formula, symmetry, system, theory, remark, calculated minimum vertical band gap [eV], experimental value
βII-Li3VO4, -, at 3 GPa, PBEsol, -, 4.082, "Li3VO4 (Pmn21) at ambient pressure: optical gap 3.87 eV (single crystal, UV-visible transmission edge)"
BaPbZnO3, #44, at 2.5 GPa, PBEsol, -, 1.539, -
Ga6AlP2As5, #160, +2% uniaxial strain along [0001], LDA, -, 0.602, -
Rb2NiF6, #225, +3% biaxial strain in the (001) plane, AM05, -, 1.790, -
GaAl2SbAs2, I-4m2, at 4 GPa, HSE06@PBE, -, 1.852, -
zinc-blende GaN, F-43m, -, HSE06+D3(BJ), -, 2.806, "band gap 3.28 eV (zincblende, 0 K)"
Ag2ZnSnS4, #121, +2.4% biaxial strain in the (100) plane, PBEsol+D3(BJ), -, 0.224, -
GaBP2, #115, -, HSE06@PBE, -, 1.462, -
LiBiTe2, #166, -, PBE, -, 1.093, -
Sc2Cd3Sb4, P-43m, at 1 GPa, PBE, -, 0.846, -
CHfSiO6, P1, -, PBE0@PBE, -, 7.513, -
YGe2SbTe5, #156, on the lattice of ScGe2SbTe5, HSE06, -, 0.682, -
ordered GaSe0.5S0.5, -, two-dimensional crystal, PBE, -, 1.803, -
elpasolite K2NaAlF6, -, -, PBE0@PBE, -, 10.31, -
ilmenite-type LiNbO3, R-3, "+2.4% biaxial strain in the (0001) plane, other dimensions held", r2SCAN+D3(BJ), -, 4.348, "unstrained LiNbO3 (R3c): smallest direct gap 3.8 eV (single crystal, optical absorption)"
GaAlN2, P3m1, +0.5% biaxial strain in the (0001) plane, GW (G0W0@PBE), -, 4.107, -
ordered Rb0.5K0.5LaSe2, #12, -, HSEsol, -, 3.117, -
Pb2TeS, P4/mmm, -, r2SCAN, -, 0.311, -
zinc-blende CdSe, F-43m, -, HSE06@PBE, -, 1.252, band gap 1.71 eV (zinc blende)
NaBiHf2O6, #99, -, mBJ, -, 4.222, -
Hf3ZrO8, P1, +0.75% biaxial strain in the (001) plane, SCAN, -, 4.810, -
Al2O3, R3m, -, PBEsol, -, 4.069, Al2O3 (R-3c): band gap 9.6 eV (XPS valence edge plus core-level electron energy loss onset)
NaNbO3, Amm2, -, LDA, -, 2.732, "NaNbO3 (Pbcm): smallest direct gap 4.45 eV (295 K, spectroscopic ellipsometry)"
rhombohedral Bi2Se3, -, -, GW (G0W0@PBE), -, 0.404, band gap 0.3 eV (298 K)
YInO3, #155, -, HSE06, -, 4.374, -
ordered Ga0.25Al0.75N, #115, at 5 GPa, HSE06@PBE, -, 4.654, "Ga0.25Al0.75N (alloy, wurtzite, P63mc): band gap 5.25 eV (film, 300 K, deep-UV photoluminescence)"
Na4MgTe2Cl2, #139, -2.25% uniaxial strain along [110], HSE06, "doubtful: the step to a band edge, which was taken from another method's bands, may not hold here", 1.909, -
Ca2SiO4, P21/c, -4.5% uniaxial strain along [100], PBE+D3(BJ), -, 4.991, -
tetragonal γ-LiAlO2, -, -, r2SCAN, -, 5.430, -
Al6P4SbAs, #8, -, rVV10, -, 1.145, -
ordered Mo0.5W0.5O3, #38, +0.8% biaxial strain in the (001) plane, LDA, -, 1.301, -
rock salt SnTe, -, -, PBE+SOC, doubtful: the gap is so narrow that the bands may be crossed or inverted, 0.102, band gap 0.3 eV (NaCl type)